DFT results

1. Al6P5N [P31m], under biaxial strain of +1.2% in the (0001) plane: DFT-PBE strain-induced change in total energy 3.446 meV atom⁻¹, ⟨σ_∥⟩ (tension positive) 2.369 GPa
2. Sn2ZrTiO6 [Amm2], -1.5% biaxial strain in the (001) plane: DFT-r2SCAN d_max from Sn to its first coordination shell 2.528 Å, strain perpendicular to the (001) plane 1.650 %
3. Mg2AsBr [R3m], external pressure of 8 GPa: DFT-PBE calculated band gap E_g 0.36 eV
4. HgZnSe2 [P3m1]: MACE-MPA-0+D3(BJ) (machine-learned potential) c44 11.44 GPa, VRH Poisson's ratio 0.373, longitudinal wave velocity of the polycrystalline aggregate 3.279 km s⁻¹, transverse wave speed c_T in a polycrystalline solid 1.474 km s⁻¹, Debye temperature Θ_D from the average sound velocity 167.0 K
5. GaAl2BN4 [Pmm2], external pressure of 8 GPa: HSE06@PBE calculated minimum direct band gap 3.318 eV
6. cubic perovskite SRO: PW91 density of states N(E) averaged over approximately E_F ± 0.2 eV 0.471 states/eV per atom, spin polarization P close to the Fermi level -0.83 %, highest spin moment of any atom 1.101 μ_B; vs experimental value: SrRuO3 (Pnma): ordered moment = 1.4 μB (for Ru, neutron powder diffraction)
7. Gd2AuBi4 [P-4m2]: DFT-PBEsol density of states N(E) averaged over approximately E_F ± 0.2 eV 0.615 states/eV per atom, spin polarization P close to the Fermi level -17.79 %, highest spin moment of any atom 6.740 μ_B
8. Na2CdGeO4 [Pmm2]: DFT-PBEsol unit-cell parameter a 2.977 Å, b-axis length 4.300 Å, cell length c 7.240 Å, volumetric mass density 5.287 g cm⁻³, mean nearest-neighbor separation 2.092 Å
9. Zn4Te3S [P-43m], under biaxial strain of -1.6% in the (001) plane: PBE+D3(BJ) V/N 25.8 A^3/atom
10. 2H-silicon carbide [P6_3mc], wurtzite input cell: WC (remark: doubtful: it includes the strain energy of another functional's geometry) ΔE relative to P63mc 3.40 meV atom⁻¹
11. NbNO [I4_1md]: DFT-PBE V/N 13.4 A^3/atom; vs experimental value: NbNO (P21/c): volume = 10.65 Å³/atom (diffraction)
12. CdMnSe2 [Cm], +0.75% uniaxial strain along [001]: DFT-PBEsol unit-cell parameter a 7.185 Å, b-axis length 4.195 Å, cell length c 7.294 Å, volumetric mass density 5.220 g cm⁻³, mean nearest-neighbor separation 2.520 Å, smallest first-neighbour distance of cadmium 2.615 Å